When Cs3SO4H [No. 215] is calculated with DFT-PBEsol, the V/N is 23.1 Å^3/atom. We ran SevenNet-l3i5 (machine-learned potential) on TaInSeCl4 [No. 5] and found that its V/N is 33.1 Å^3/atom. We ran HSE12s on wurtzite MgTe [P63mc] (-1.5% biaxial strain in the (0001) plane) and found that its V/N is 32.9 Å^3/atom. When unstrained MgTe (P63mc) is measured, the volume is 33.00 Å³/atom (diffraction). When SrCaC4N4S4 [No. 5] is calculated with DFT-r2SCAN, the V/N is 18.3 Å^3/atom. When actinium potassium selenide (AcKSe2) [No. 166] is calculated with DFT-r2SCAN, the V/N is 34.7 Å^3/atom. When Ga3BP4 [No. 8] is calculated with PET-OMAD-S (machine-learned potential), the V/N is 17.7 Å^3/atom. When CaRh3SnGe [P-6m2] is calculated with DFT-r2SCAN, the V/N is 18.5 Å^3/atom. We ran r2SCAN+rVV10 on titanium ruthenium iron germanide (TiRuFeGe) [No. 216] and found that its V/N is 12.8 Å^3/atom. When the Ta-Pt compound Ta4Pt [No. 69] is calculated with EAM (force field) (remark: doubtful: it relaxed to a cell whose proportions differ from the given one's by over 8%), the V/N is 17.7 Å^3/atom. We ran rSCAN on silver selenide (Ag2Se) [No. 164] and found that its V/N is 20.6 Å^3/atom. In experiments on Ag2Se (P212121), the volume is 19.86 Å³/atom (290 K, diffraction). When In3AlP3As [No. 38] is calculated with DFT-r2SCAN, the V/N is 25.0 Å^3/atom. When the Ta-Ti-Rh compound Ta3TiRh4 [No. 139] is calculated with DFT-PBEsol, the V/N is 15.2 Å^3/atom. We ran SevenNet-l3i5 (machine-learned potential) on CdHe2TiF6 [No. 225] and found that its V/N is 14.1 Å^3/atom. We ran DFT-r2SCAN on the La-Ag-Mg-In compound LaAgMg4In [No. 123] and found that its V/N is 24.9 Å^3/atom. When Na2CaMgAs2 [P-4m2] is calculated with DFT-PBEsol, the V/N is 25.7 Å^3/atom. When strontium silver lead chloride (SrAg2PbCl6) [No. 148] is calculated with DFT-HSE06, the V/N is 30.1 Å^3/atom. We ran r2SCAN+D3(BJ) on Hf2SiPTe2 [P-4m2] and found that its V/N is 22.1 Å^3/atom. We ran DFT (LDA) on gallium aluminum antimonide (GaAl2Sb3) [No. 71] and found that its V/N is 22.2 Å^3/atom. When Ag2ZnSiTe4 [No. 121] is calculated with DFT-PBEsol, the V/N is 29.1 Å^3/atom. We ran PET-MAD-S 1.6 (machine-learned potential) on the Lu-Ag-Cu-Zn compound LuAgCuZn3 [No. 38] and found that its V/N is 16.2 Å^3/atom. We ran r2SCAN+D3(BJ) on AlGa3TeSe2S [No. 6] and found that its V/N is 25.7 Å^3/atom. We ran r2SCAN+rVV10 on zirconium vanadium nickel germanide (ZrVNi2Ge4) [No. 99] and found that its V/N is 14.8 Å^3/atom. When PdIn [Pm-3m] is calculated with LAK, the V/N is 18.8 Å^3/atom. When bismite (Bi2O3) is calculated with CHGNet 0.3.0+D3(BJ) (machine-learned potential) (remark: doubtful: it relaxed to a cell whose proportions differ from the given one's by over 8%), the V/N is 16.1 Å^3/atom. Measurements on it find a volume of 16.47 Å³/atom (diffraction).